At the r2SCAN level, Mg2CdZn3Se6 (P3m1) shows a lattice parameter along the a axis of 4.116 Å, a c of 20.36 Å, a mass density of 4.619 g cm⁻³ and a mean NN distance of 2.505 Å. In the lab, MoIr3 (P63/mmc) shows a volume of 14.29 Å³/atom (diffraction). According to AM05, MoIr3 (P63/mmc) has an average volume per atom of 14.1 Å³/atom. According to PET-OMAD-S (machine-learned potential), NaYRuH6 (F-43m) ((111) in-plane biaxial strain of -0.8%) has an E_strain of 0.504 meV/atom and a direction-averaged in-plane stress σ_ip (positive for tension) of -1.111 GPa. According to PBEsol, SrMg2Se3 (Immm) (lattice fixed to that of CaMg2Se3) has a theoretical bandgap energy of 2.03 eV. Experiment gives LiOH (P4/nmm) a volume of 9.08 Å³/atom (diffraction). According to MACE-MPA-0 (machine-learned potential), anhydrous lithium hydroxide (Ama2) has an average volume per atom of 8.3 Å³/atom. According to PET-MAD-S 1.6 (machine-learned potential), NaBaSeF (P4/nmm) has a G_VRH of 21.64 GPa, a Young's modulus (Voigt–Reuss–Hill average) of 54.66 GPa, an elastic stiffness coefficient c11 of 79.23 GPa, an elastic stiffness coefficient c12 of 12.96 GPa, an elastic stiffness coefficient c13 of 26.55 GPa and an elastic stiffness coefficient c33 of 56.06 GPa. According to PET-OMat-S (machine-learned potential), MgCdTe2 (Pmn21) has an average volume per atom of 35.4 Å³/atom. According to MACE-MPA-0 (machine-learned potential), InGa6P7 (Imm2) has a Debye temperature from elastic constants of 373.0 K.